compound, space group, system, method, average volume per atom [Å^3/atom], experiment
6H-ZnS, P6₃mc, "(101̄0) biaxial strain, ε = +1%", DFT-PBEsol, 19, "unstrained ZnS (16-layer polytype, P63mc): volume 19.78 Å³/atom (diffraction)"
V₂GaC MAX phase, -, "(0001) biaxial strain, ε = +1%", DFT-PBEsol, 12, -
TaCoIr, P63/mmc, -, DFT-r2SCAN, 14, -
Ba3Mg3CdAu4, Cm, -, PET-MAD-S 1.6 (machine-learned potential), 27, -
D019 MoCo₃, P6₃/mmc, -, DFT-PBEsol, 11, volume 11.69 Å³/atom (diffraction)
C₈H₆S₂, P2₁/c, uniaxially strained by -0.75% along [001], rVV10, 11, "unstrained C8H6S2 (P21/c): volume 11.96 Å³/atom (173 K, diffraction)"
C₂N₂Te₃, Pnma, at 1 GPa, r2SCAN+rVV10, 24, -
Cs₂NaTbCl₆, Fm3̄m, -, r2SCANh, 31, -